Q: What does AM05 give for Al3 Ce1 Ni2 in P6/mmm?
A: The net magnetic moment is 0.00 μB/atom.

Task: estimate the r2SCAN+rVV10 result for triclinic silver dimolybdate.
Answer: cohesive energy 5.10 eV per atom

Q: What does BLYP give for full-Heusler Co2FeGa?
A: The net magnetic moment is 1.26 μB/atom.
In the lab, it shows a saturation moment per atom of 1.292 μB.

Task: estimate the revPBE result for Ge1 Mg2 Se4 in Pnma.
Answer: lattice constant a 13.772 Å, lattice constant b 8.027 Å and lattice constant c 6.438 Å